formula, space group, measured, method, remark, result
orthorhombic ruthenium sesquisilicide, -, "band gap 1.08 eV (orthorhombic, single crystal, from intrinsic conduction, high-temperature resistivity)", vdW-DF2, -, calculated band gap 0.57 eV
antifluorite potassium selenide, "Fm-3m, #225", volume 37.69 Å³/atom (diffraction), r2SCAN+D4, -, volume 37.4 Å³/atom
spinel manganese ferrite, -, "saturation moment per atom 0.641 μB (spinel, polycrystal, 4.2 K, quenched from 1150 C)", HSE06+D3, D3 may have made this false, magnetic moment 0.71 μB/atom
CdCl2-type NiI2, R-3m, -, PBEsol, "of the electrons alone, at long wavelengths", refractive index 4.45; birefringence 0.872
Ag2KSbS3, "P-1, #2", "volume 24.70 Å³/atom (293 K, diffraction)", rVV10, -, volume 25.2 Å³/atom
matlockite-type bismuth oxychloride, -, formation enthalpy -1.268 eV/atom (298.15 K), SCAN, -, formation energy -1.29 eV/atom
CdHgSBr, "Cmmm, #65", -, HSE06, -, lattice constant a 9.745 Å; lattice constant b 17.143 Å; lattice constant c 5.468 Å
tetragonal sodium thioantimonate, "P-42_1c, #114", volume 23.39 Å³/atom (diffraction), r2SCAN, -, volume 23.3 Å³/atom
CsCl-type TmCd, Pm-3m, -, OFR2, -, isotropic shear modulus 32.3 GPa; isotropic Young's modulus 83.8 GPa; isotropic Poisson's ratio 0.298; elastic constant C11 90.5 GPa; elastic constant C12 58.3 GPa; elastic constant C13 58.3 GPa
double perovskite cesium sodium iron chloride, "Fm-3m, #225", -, r2SCAN+U+rVV10, the highest polar mode's, TO phonon at Γ 265 cm⁻¹
thenardite-type cadmium orthosilicate, -, "bulk modulus 119.5 GPa (thenardite structure, high-pressure structure refinement)", revPBE, -, bulk modulus 97 GPa
CuCrO2, R-3m, volume 10.91 Å³/atom (diffraction), r2SCAN, -, volume 10.8 Å³/atom
filled skutterudite Ru4LaP12, -, "a = 8.056 Å (filled skutterudite, Sn flux grown)", r2SCAN+D4, -, lattice constant a 8.061 Å
bcc chromium, -, a = 2.885 Å (bcc), OFR2, -, lattice constant a 2.863 Å
Ba2YCu3O7 (yttrium barium copper oxide), "Pmmm, #47", -, r2SCAN+rVV10, -, elastic constant C33 180 GPa; elastic constant C44 60.5 GPa; elastic constant C66 100 GPa
β-Pt3Nb, -, -, "r2SCAN+rVV10, corrected for spin-orbit coupling", -, formation energy -0.70 eV/atom
Rb2CuCl4, Cmce, -, B3LYP, -, calculated band gap 2.80 eV
chalcopyrite-type zinc tin phosphide, -, a = 5.651 Å, BEEF-vdW, -, lattice constant a 5.727 Å; lattice constant c 11.476 Å
KFeO2 (potassium ferrite), "Pbca, #61", -, HSEsol, -, calculated band gap 4.70 eV
cubic cobalt(II) oxide, "Fm-3m, #225", "ordered moment 3.864 μB (for Co, 100 K, neutron powder diffraction)", PBE+U, -, spin moment of Co 2.55 μB
Tl2TeI6, "P2_1/c, #14", "a = 7.765, b = 8.174, c = 13.756 Å (X-ray powder diffraction, on the paper's own axes)", LDA, -, lattice constant a 7.421 Å; lattice constant b 8.183 Å; lattice constant c 13.064 Å; cell angle β 123.87 degrees
Ni2ZrAl, Fm-3m, -, r2SCANh, -, magnetic moment 0.23 μB/atom
tetragonal triuranium silicide, -, formation enthalpy -22 kcal/mol (298 K), BEEF-vdW, -, formation energy -0.27 eV/atom
AlB2-type holmium diboride, -, -, PBE, -, formation energy -0.59 eV/atom